1. orthorhombic HfWFe2 [Pmmm], with the lattice vectors of HfWRu2: PBE net magnetization 0.55 Bohr magnetons per atom
2. rhombohedral ZrNb5N6 [R32]: LDA cell volume per atom 10.4 A^3/atom
3. orthorhombic SbSI [Pnma], under uniaxial strain of +2.25% in the [001] direction: LDA CBM effective mass 0.31 mₑ
4. orthorhombic MnFePt2Ni4 [Pmm2]: PET-OMat-S (machine-learned potential) cell volume per atom 12.5 A^3/atom
5. Sr2ZrSnO6 [P4/mbm]: LDA (remark: doubtful) mh* (harmonic average over directions) 2.286 mₑ
6. orthorhombic Ru2IrAg [Pmm2]: LDA density of states N(E) averaged over approximately EF ± 0.4 eV 1.131 states/eV per atom
7. tetragonal SiGe [I-4m2], under biaxial strain of -2.4% in the (001) plane: PBEsol cell volume per atom 20.7 A^3/atom
8. hexagonal WS2 [P63/mmc], under biaxial strain of -2.4% in the (0001) plane: rSCAN computed band gap 1.03 eV [observed: unstrained WS2 (P63/mmc): band gap = 1.4 eV (bulk, indirect)]
9. stumpflite (PtSb), under biaxial strain of +1% in the (0001) plane: r2SCAN computed band gap 0.00 eV [observed: unstrained PtSb (B8_1, P63/mmc): band gap = 0 eV (a metal, no gap)]
10. rhombohedral LiAgTaNbO6 [R3], with the lattice vectors of NaLiTaNbO6: PW91 computed band gap 2.07 eV
11. HfVS4 [Pc]: r2SCAN net magnetization 0.17 Bohr magnetons per atom
12. cubic double perovskite Ba2AgO6I: PBE (remark: doubtful) aggregate compressional wave velocity VP 4.482 km/s, vt (polycrystal) 2.151 km/s, Debye temperature derived from elastic moduli 286.5 K
13. orthorhombic TaNbO4 [Pmmm], under uniaxial strain of -1.2% in the [010] direction: r2SCAN density of states N(E) averaged over approximately EF ± 0.4 eV 0.396 states/eV per atom, stress along the uniaxial loading direction (positive for tension) -5.501 GPa
14. GeSSe, free-standing 2D crystal: HSE06 (remark: doubtful) VBM depth below vacuum 6.55 eV
15. orthorhombic SnCN2H5Cl3 [Amm2]: PET-OMat-S (machine-learned potential) cell volume per atom 16.8 A^3/atom
16. tetragonal ZrGeO4 [I-4m2]: RPBE cell volume per atom 13.0 A^3/atom [observed: ZrGeO4 (I41/a): volume = 10.41 Å³/atom (diffraction)]
17. tetragonal RuIrGeSi [P4mm], under biaxial strain of +0.5% in the (001) plane: PBEsol out-of-plane strain normal to (001) -0.559 %
18. Nb5N6 [P63/mcm], +2% biaxial strain in the (11-20) plane: r2SCAN E_strain 15.01 meV per atom, mean in-plane stress (negative in compression) 10.75 GPa
19. HfGeSi [Fdd2]: PBEsol computed band gap 0.00 eV
20. NiAs-type MnSe [P63/mmc], -1% biaxial strain in the (0001) plane: PET-OMat-S (machine-learned potential) softest optical mode frequency at q = 0 (negative if unstable) 130.6 cm^-1
21. BN, free-standing 2D crystal, uniaxial ε = +1.2% along the shortest lattice translation: PET-MAD-S 1.6 (machine-learned potential) (remark: without LO-TO splitting) highest optical phonon frequency at Γ 1217 cm^-1
22. hexagonal HfOsSi [P-62m], under uniaxial strain of -2.4% in the [11-20] direction: PET-OMAD-S (machine-learned potential) E_strain 8.567 meV per atom, stress along the uniaxial loading direction (positive for tension) -7.463 GPa
23. PbSnCl4 [R-3m], -1.2% biaxial strain in the (11-20) plane: PBE cell volume per atom 28.5 A^3/atom
24. monoclinic Ge3Si3N8 [Cc]: HSE06@PBE computed band gap 4.70 eV
25. tetragonal Mg2CuZnO4 [P4/mmm]: MACE-MPA-0 (machine-learned potential) softest optical mode frequency at q = 0 (negative if unstable) 137.8 cm^-1
26. cubic Mg4SnN4 [P-43m]: PBE (remark: doubtful; without LO-TO splitting) highest optical phonon frequency at Γ 557 cm^-1
27. orthorhombic HfSi [Cmmm]: LAK density of states N(E) averaged over approximately EF ± 0.2 eV 0.422 states/eV per atom, average vF 5.698 10⁵ m/s
28. In2Ga2As3P [P3m1]: HSE06 computed band gap 0.92 eV
29. C15 YIr2 [Fd-3m], -1% biaxial strain in the (001) plane: PBEsol cell volume per atom 17.4 A^3/atom [observed: unstrained YIr2 (Fd-3m): volume = 17.75 Å³/atom (diffraction)]
30. tetragonal Fe2PtPd [I4/mmm]: PBE density of states N(E) averaged over approximately EF ± 0.2 eV 0.621 states/eV per atom, average vF 4.537 10⁵ m/s, near-EF spin polarization -44.87 %, highest spin magnetic moment among all atomic sites 2.925 μ_B
31. CoPd2NiGe4 [Pm]: MACE-MPA-0 (machine-learned potential) (remark: without LO-TO splitting) highest optical phonon frequency at Γ 231 cm^-1
32. tetragonal Sn2HF [P-4m2], at 6 GPa: PET-OMat-S (machine-learned potential) (remark: doubtful: it relaxed to a cell whose proportions differ from the given one's by over 8%) cell volume per atom 16.8 A^3/atom